GGA-PBEsol run on Fe2LiSi [Fm-3m] finished: ΔEf = -0.21 eV/atom
HSE run on MgSi4 [I4/m] finished: calculated electronic band gap = 0.00 eV
HSE run on Al3GaP3Sb [Amm2] finished: calculated smallest direct gap = 1.135 eV, directionally averaged hole effective mass (harmonic mean) = 0.222 m_0
EAM (force field) run on CuNi3Fe2 [P4/mmm] finished: lowest optical phonon frequency at Γ (imaginary shown as negative) = 99.18 cm-1
GGA-PBEsol run on In2Ga2AsP3 [C2] finished: V/N = 23.2 A^3/atom
AM05 run on CMo2 [P-3m1] finished: V/N = 12.2 A^3/atom
RPA@r2SCAN run on Al3PdZr2 [R-3m] finished: ΔEf = -0.72 eV/atom
r²SCAN run on Na3HF2 [Immm] (remark: doubtful) finished: directionally averaged hole effective mass (harmonic mean) = 3.497 m_0
GFN1-xTB (tight binding) run on ordered Ga0.6Al0.4As [Imm2] finished: V/N = 23.1 A^3/atom
SOGGA11 run on Co10NbTi [C2/m] finished: net spin moment = 0.83 μB per atom
PET-MAD-S 1.6 (machine-learned potential) run on FeB-type HfSi [Pnma], +2.25% shear strain between [010] and [100] finished: elastic strain energy = 3.492 meV per atom, shear stress τ = 2.985 GPa
GGA-PBEsol run on Ti2MoCu [Fm-3m] finished: B0 = 169 GPa
r2SCAN+rVV10 run on Zn2Sn2S2TeSe [Pm] finished: density = 5.069 g/cc, average nearest-neighbor distance = 2.567 Å, lattice parameter a = 4.165 Å, lattice constant b = 4.077 Å, lattice constant c = 12.32 Å, lattice angle β of the conventional cell = 90.23 deg
LDA run on IrAgNiCo [Pmm2], +1% uniaxial deformation along [010], cell otherwise fixed finished: DOS near EF (about ±0.2 eV) = 1.462 states/eV per atom, ⟨vF⟩ = 1.955 10⁵ m/s, spin polarization P close to the Fermi level = -41.97 %, maximum local spin moment = 1.596 μB
GGA-PBEsol run on NbZr2HfN4 [Pmmm] finished: density = 9.305 g/cc, average nearest-neighbor distance = 2.231 Å, lattice parameter a = 3.177 Å, lattice constant b = 4.500 Å, lattice constant c = 6.364 Å, average distance from the Nb site to its 6 nearest neighbors = 2.263 Å
GGA-PBEsol run on BiBa [C2/m] finished: d_avg (Bi site to first-shell neighbours) = 3.042 Å
MACE-MPA-0 (machine-learned potential) run on Sr2BaAs2 [P-3m1] finished: ΔEf = -1.12 eV/atom
HSE run on ordered Sc0.5Ga0.5N [Cm] finished: calculated smallest direct gap = 3.007 eV
r2SCAN-L run on Zr2Cu2Si2AsP [P4mm] finished: ΔEf = -0.66 eV/atom
r²SCAN run on ZnNiBaBr6 [P312] (remark: doubtful) finished: electron band mass = 3.75 m_0
r2SCAN+rVV10 run on η-Mn3N2 [I4/mmm], -1.5% biaxial strain in the (001) plane finished: DOS near EF (about ±0.4 eV) = 0.349 states/eV per atom, maximum local spin moment = 3.402 μB, elastic strain energy = 4.642 meV per atom, mean in-plane stress (negative in compression) = -4.469 GPa; vs experimental value: unstrained Mn3N2 (I4/mmm): ordered moment 3.4 μB (for Mn, 11 K, neutron powder diffraction)
PET-MAD-S 1.6 (machine-learned potential) run on ordered ZrIn0.5Al0.5 [P4/mmm], +1% biaxial (100) strain at constant perpendicular cell length (remark: without LO-TO splitting) finished: top zone-centre optical mode = 301 cm-1
r²SCAN run on B3GaN4 [P3m1] finished: directionally averaged hole effective mass (harmonic mean) = 0.895 m_0
r²SCAN run on BeCd6S7 [R3m] finished: V/N = 23.8 A^3/atom
GGA-PBEsol run on ordered In0.75Ga0.25P [Pm] finished: calculated smallest direct gap = 0.631 eV; vs experimental value: In0.75Ga0.25P (P63mc): band gap 1.6 eV (nanostructure, 10 K, photoluminescence assigned to band-to-band emission)
r2SCAN+rVV10 run on Mo4HfSe9Te [P3m1] finished: lowest optical phonon frequency at Γ (imaginary shown as negative) = 14.27 cm-1
PET-OMat-S (machine-learned potential) run on VTiN [P4/mmm] finished: B0 = 212 GPa
vdW-DF-cx run on AlGa2N2As [P3m1] finished: V/N = 14.3 A^3/atom
SCAN run on ScFrTe2 [P6_3/mmc] finished: directionally averaged hole effective mass (harmonic mean) = 0.381 m_0
GGA-PBEsol run on ZnAgIn [P-6m2] finished: lowest optical phonon frequency at Γ (imaginary shown as negative) = 25.72 cm-1
r²SCAN run on ordered Sc2In0.5Al0.5 [P-6m2] finished: lattice parameter a = 4.963 Å, lattice constant c = 6.236 Å, density = 4.015 g/cc, average nearest-neighbor distance = 2.923 Å
r²SCAN run on NdCsO2 [R-3m] finished: ΔEf = -2.79 eV/atom